Calculated properties

NaAs (P212121, no. 19) / an independent-particle absorption spectrum (r2SCAN, shifted to HSE06's gap) / Δn(ω→0) in the IPA 0.371 / polarization anisotropy of the absorption onset 0.43 eV / index of refraction n(λ → ∞) at the independent-particle level 2.93 / ε∞ (IPA) 8.61 / calculated absorption onset relative to the band gap 0.09 eV
BaMg5In2 (Immm, no. 71) / DFT (r2SCAN) / magnetic moment 0.0 μ_B/atom
BaGa(BO3)F2 (P63/m, no. 176) / DFT (r2SCAN) / density ρ 5.08 g/cm³ / energy relative to competing phases -17 meV per atom / E_coh per atom 5.72 eV per atom
NaYSe2 (R-3m, no. 166), temperature: 300 / DFT (r2SCAN) / κL along the highest-κ direction at 300 K (r2SCAN, BTE) 5.81 W/(m·K) / average LTC at 300 K excluding isotope scattering, from r2SCAN Boltzmann transport calculations 4.54 W/(m·K) / proportion of the scattering of heat-conducting phonons due to four-phonon processes at 300 K with the r²SCAN meta-GGA 15.6 % / phonon mean free path at 50% cumulative lattice thermal conductivity at 300 K (BTE, r2SCAN) 18.7 nm / aa component of the lattice thermal conductivity tensor at 300 K (BTE with r2SCAN force constants) 5.81 W/(m·K) / BTE-calculated b-direction phonon thermal conductivity κph at 300 K in r2SCAN 5.81 W/(m·K)
CeRh2Si (Cmcm) / DFT (r2SCAN) / mean atomic volume 18 Å³ per atom [observed: volume 18.22 Å³/atom (diffraction)]
Ni3Ge2 (R-3m, no. 166) / DFT (r2SCAN) (remark: metallic, and in good metals electrons carry most of the heat) / Debye sound velocity 3.35 km s⁻¹ / longitudinal sound velocity along the fastest direction 5.87 km s⁻¹ / minimum acoustic velocity v_min over all propagation directions 2.80 km s⁻¹ / polycrystalline acoustic impedance 46.4 MRayl / minimum lattice thermal conductivity at 300 K (Cahill model) 1.02 W/(m·K)
Rb2HfO3 (Cmcm, no. 63), gap: HSE06, wavelength: 589, thickness: 500 / r2SCAN with independent particles and HSE06's gap, at long wavelengths / index of refraction n(λ → ∞) at the independent-particle level 1.749 / Δn(ω→0) in the IPA 0.044
AgZrF6 (P-1, no. 2) / DFT (r2SCAN) / maximum local magnetic moment 0.63 μB / volume magnetization μ0M 0.00 T / energetic preference for ferromagnetism over the lowest-lying alternative ordering -4 meV per magnetic atom
pseudobrookite-type Sc2TiO5 / DFT (r2SCAN) / modulus of rigidity (G) 70 GPa / E-modulus 184 GPa
wurtz-stannite Cu2FeSiS4 / DFT (r2SCAN) / maximum local magnetic moment 3.21 μB / volume magnetization μ0M 0.00 T / energetic preference for ferromagnetism over the lowest-lying alternative ordering -7 meV per magnetic atom [observed: ordered moment 2.9 μB (for Fe, 2 K, neutron powder diffraction)]
Sr4SiP4 (P-43n, no. 218) / DD-RSH-CAM with spin-orbit coupling / offset of the lowest direct gap above the band gap calculated with DD-RSH-CAM 0.00 eV
Ba3Si2As4 (C2/c) / hybrid DFT (HSE06) / calculated direct gap Eg^dir 1.45 eV